Computed values

With r²SCAN+rVV10, we obtain for rhombohedral Mg₂WTe₂Cl₄ [R3m, no. 160] a volume per atom of 23 Å3/atom.
Calculations on trigonal Tm-Pd-In compound TmPd₅In₃ [P3m1, no. 156] with GGA-PBE yield a volumetric mass density of 10.57 g/cm^3 and a D(EF) of 0.46 per eV per atom.
Calculations on trigonal Pt-Be-Al compound PtBeAl₃ [P3m1, no. 156] with GGA-PBE yield a calculated band-gap energy of 0.0 eV.
With r²SCAN, we obtain for C36 MgNi₂ a formation energy of -0.2 eV/atom. In experiments on it, the formation enthalpy is -55.3 kJ/mol, or -0.191 eV/atom (MgNi2 type (C36), 298 K).
Calculations on BiTeCl [P63mc] with r²SCAN with spin-orbit coupling yield a valence-band-edge spin splitting calculated with r²SCAN of 164 meV, a valence-band-edge Rashba constant calculated with r²SCAN of 1.96 eV Å, a single-axis spin fraction at the valence band edge in r²SCAN of 50 %, an overall single-axis fraction of the VBM spin texture (r2SCAN) of 50 % and a CB-edge spin splitting Δc from r2SCAN of 99 meV.
Calculations on hexagonal scandium manganese gallium germanide ScMn₆Ga₂Ge₄ [P6/mmm, no. 191] with GGA-PBE yield a volume per atom of 14 Å3/atom.
Calculations on rhombohedral rubidium tin fluoride RbSnF₃ [R3m, no. 160] with HSE yield a calculated band-gap energy of 4.5 eV.
Calculations on rhombohedral V₉O₈F₂ [R3̄m, no. 166] with r²SCAN+rVV10 yield a volumetric mass density of 5.46 g/cm^3 and a cohesive energy Ec of 6.01 eV/atom.
Calculations on Na2MgH4 [Pbam] with r²SCAN yield a volume per atom of 12 Å3/atom.
With r²SCAN, we obtain for tetragonal manganese iridium phosphide Mn₁₀Ir₁₆P₃ [P4/mmm, no. 123] a volume per atom of 14 Å3/atom.
With r²SCAN, we obtain for triclinic samarium manganese iron oxide Sm₃MnFe₂O₉ [P1, no. 1] (remark: 4f moments left out; the magnetic order is undecided) a net spin moment of 0.2 μB/atom.
With GGA-PBE, we obtain for GaBO3 [C2/c] a volume per atom of 8 Å3/atom. In the lab, GaBO3 (R-3c) shows a volume of 8.53 Å³/atom (100 K, diffraction).
With PBE0, we obtain for orthorhombic Li₂CO₃ (lithium carbonate) [C222₁, no. 20] a volume per atom of 10 Å3/atom. When Li2CO3 (C2/c) is measured, the volume is 9.74 Å³/atom (diffraction).
Calculations on Co2Ge3S3 [R-3] with r²SCAN yield a volumetric mass density of 5.54 g/cm^3, an energy above the convex hull of competing phases of 72 meV/atom, a cohesive energy Ec of 4.09 eV/atom and a D(EF) of 0.01 per eV per atom. Experimentally, Co2Ge3S3 (R3) has a density of 5.54 g/cm³ (directly measured density).
With r²SCAN, we obtain for orthorhombic cesium thallium barium telluride CsTlBaTe₃ [Cmcm, no. 63] a net spin moment of 0.0 μB/atom.
With r²SCAN, we obtain for LaCoO3 [P-1] a magnetisation μ0M of 0.41 T. Measurements on LaCoO3 (phase not stated) find a saturation moment per atom of 0.14 μB (film, 10 K, epitaxially strained on LSAT(111)).